Computed values

* KSrCu2P2 (P-3m1): r2SCAN+rVV10 theoretical electronic band gap 0.00 eV
* alpha-AgAlO₂, gap: HSE06, wavelength: 532, thickness: 500: an independent-particle absorption spectrum (r2SCAN, shifted to HSE06's gap) theoretical blueshift of the optical absorption onset from the electronic band gap 1.35 eV, polarization anisotropy of the absorption onset 0.22 eV, linear absorption coefficient at a wavelength of 532 nm 0.00 per μm, theoretical maximum solar cell efficiency for a film 500 nm thick 0.0 %, index of refraction at 532 nm 2.34, double refraction for 532 nm light 0.130
* Sn(OH)Cl (C2/m): r2SCAN+rVV10 mean atomic volume 17.1 Å^3/atom
* HfK₂O₃ (Cmc2₁): hybrid DFT (HSE06) theoretical smallest direct band-gap energy E_g,dir 5.29 eV
* Bi₂Li₂Y (P3̄m1): r2SCAN+rVV10 net magnetization 0.00 μB per atom
* tetragonal scheelite BiO₄V: r2SCAN+D3 mean atomic volume 12.6 Å^3/atom [expt.: BiO4V (Pbcn): volume = 13.51 Å³/atom (diffraction)]
* GeLaRhSi (Cmcm): PBEsol with the coupling to phonons electronic heat capacity coefficient γ_el 7.00 mJ/(mol K²)
* AuBe₂Hf₂ (P4/mbm), element: Au: PBEsol, harmonic minimum PBEsol ω_opt at Γ (< 0 if imaginary) 68 cm-1, highest zone-centre vibrational frequency in PBEsol neglecting LO–TO splitting 573 cm-1, PBEsol frequency of the softest cell-doubling mode (negative values denote imaginary modes) 52 cm-1, largest imaginary phonon frequency from PBEsol (shown as negative, 0 if none) 0 cm-1, highest phonon frequency calculated with PBEsol 576 cm-1, average phonon frequency (PBEsol) 264 cm-1
* KYTe2 (R-3m): G₀W₀@r2SCAN (with r2SCAN's spin-orbit coupling added) theoretical minimum direct band gap (G0W0+SOC) 3.36 eV, smallest vertical gap minus band gap by single-shot GW including spin-orbit effects 1.01 eV
* BiBrCdO₂ (I4mm): r2SCAN+D3 mean atomic volume 18.8 Å^3/atom
* CuLiS₃Zr (Cmcm): r2SCAN+rVV10 net magnetization 0.00 μB per atom
* AsCu₂PS₂ (C222₁): DFT (r2SCAN) static dielectric constant κ 15.2
* TlVO2(TeO3) (Pna21): DFT (r2SCAN) net magnetization 0.00 μB per atom
* S₄W (Pmmm): hybrid DFT (HSE06) theoretical electronic band gap 1.06 eV
* FeO₄Sb (Cmmm): DFT (r2SCAN) electron effective mass 1.28 m₀
* Ga₅NaO₁₂Ti₂ (Pbam): DFT (r2SCAN) formation enthalpy -2.46 eV atom⁻¹
* ScSeBr (P21/m): DFT (r2SCAN) electron effective mass 1.56 m₀
* GeI₅In (P4/n): r2SCAN+rVV10 net magnetization 0.00 μB per atom
* YZn₂ (Imma): DFT (r2SCAN) r2SCAN square-wire resistivity ρ (w = 8 nm, T = 300 K) 35.9 uOhm cm
* BaGa₂H₂ (P3̄m1): r2SCAN+rVV10 largest principal value of the plasma frequency tensor 1.39 eV, intermediate-to-minimum plasma frequency ratio 1.3
* Ba6SnN2Te (P-6m2): r2SCAN+rVV10 rate of energy dissipation of a hot electron by POP scattering 1.880 eV/ps, hot-electron scattering time for polar LO-phonon emission 11.6 fs, hot-electron effective mass 0.834 m₀, hot-hole −dE/dt from polar LO-phonon emission 1.579 eV/ps, polar LO-phonon emission time τ_em of hot holes 13.9 fs, hot-hole effective mass m_h* 0.499 m₀
* wurtzite BP: DFT (r2SCAN) lightest principal electron mass 0.243 m₀, maximum directional electron effective mass 0.424 m₀, electron effective mass for density of states calculations 0.558 m₀, energy separation to the next conduction band at the CBM 5.00 eV, effective hole mass m_h* along the direction of smallest mass 0.378 m₀, largest principal effective mass of holes 0.558 m₀ [expt.: BP (zincblende, F-43m): electron mass = 0.67 m_e (300 K)]
* CsFO₃W (Cmc2₁): DFT (r2SCAN) net magnetization 0.00 μB per atom
* La3AlS6 (Pnn2): r2SCAN, of the electrons alone, at long wavelengths refr. index 2.579, birefringence δ 0.026